First-principles data

MgIrNiGa [No. 216]; MS0 (remark: doubtful: it includes the strain energy of another functional's geometry); enthalpy of formation -0.40 eV/atom
LiMnIrO6 [No. 149], (11-20)-oriented surface, 5.0 Å film; DFT (PBEsol) (remark: doubtful); IP 6.52 eV
Ti3MoAl2 [No. 164], (10-10)-oriented surface, 3.9 Å film; r2SCAN meta-GGA; computed VBM–CBM gap 0.00 eV
Zr3TiO8 [No. 65], (100)-oriented surface, 10.1 Å film; r²SCAN+D3(BJ)-ATM; electron affinity 4.73 eV
Zn3Al2Si3N8 [No. 6], C at the N position (C_{N}) (site 7 of 8), 12.5% C; DFT-LDA; DOS within ~0.4 eV of E_F 0.126 states/eV per atom
V8CdIr7 [No. 69], close pair; r²SCAN+SOC; DOS within ~0.4 eV of E_F 0.865 states/eV per atom
LaInAl [No. 157], Ag at the In position (Ag_{In}), 1 in 9; HSE06 hybrid DFT; ΔE_sub 0.43 eV
Ta4WRu [No. 123], (110)-oriented surface, 6.8 Å film; optB88-vdW (remark: doubtful: it includes the strain energy of another functional's geometry); surface energy γ 3.07 J/m2
V4Cr [R-3m], neutral Cr vacancy, 35-atom cell, V-rich; vdW-DF2 (remark: doubtful: it includes the strain energy of another functional's geometry); formation energy 2.05 eV
Hg3STe2 [No. 44], (100)-oriented surface, 4.5 Å film; HSE06 hybrid DFT; IP 5.66 eV
RbFeS2 [No. 12]; DFT (PBEsol); unit-cell edge length a 8.477 Å; lattice constant b 11.40 Å; c 5.153 Å
NbPo2H [No. 160], atomically thin sheet, 1 layer; r²SCAN+rVV10+SOC (remark: doubtful: it includes the strain energy of another functional's geometry); enthalpy of formation -0.18 eV/atom
Hf2SSe3 [No. 31], atomically thin sheet, 2 layers; rVV10 (remark: doubtful); IP 5.71 eV
Ti5CuAl4 [P4/mmm], (101) surface, 11.1 Å film; MS-B86bl; computed VBM–CBM gap 0.00 eV
Po6Bi4As2Se3 [No. 12]; DFT-LDA (remark: doubtful: it includes the strain energy of another functional's geometry); E_mix (ref. Po2As2Se and Po2Bi2Se, both R-3m) 29.83 meV atom⁻¹
alpha-Ga2O3, (11-20)-oriented surface, 5.0 Å film; r2SCAN meta-GGA; surface energy γ 1.62 J/m2
Ga4AlN3P2 [C2], In substituting for Ga (4-fold site), 1 in 12; HSE06 hybrid DFT; computed largest energy gap near the Fermi level 2.214 eV; computed electronic gap between occupied and empty levels 2.214 eV
TiCu2Al [Fm-3m], Zn substituting for Ti, 1 in 8; SevenNet-0 (machine-learned potential); ΔE_sub 0.90 eV
MoTe2 [No. 187], atomically thin sheet, 1 layer; HSE06 hybrid DFT; computed minimum direct energy gap 1.480 eV; hole effective mass m_h* harmonically averaged over directions 0.560 m0; vs experimental value: bulk MoTe2 (P63/mmc): smallest direct gap = 1.03 eV (room-temperature photoluminescence)
SrCuPtGe2 [No. 119], Bi at the Ge position (Bi_{Ge}), 1 in 10; r²SCAN+SOC; DOS within ~0.4 eV of E_F 0.386 states/eV per atom
Sc4InS2 [No. 11]; SCAN+rVV10; DOS within ~0.4 eV of E_F 0.599 states/eV per atom
Hg2Zn5Te7 [Cm]; MACE-MPA-0+D3(BJ) (machine-learned potential); B_0 49 GPa
Co3GaAl2 [No. 123]; DFT (PBEsol); average volume per atom 11.3 Å³ per atom
BeZnGe2As4 [No. 82], (100)-oriented surface, 11.0 Å film; r2SCAN meta-GGA; surface energy γ 1.07 J/m2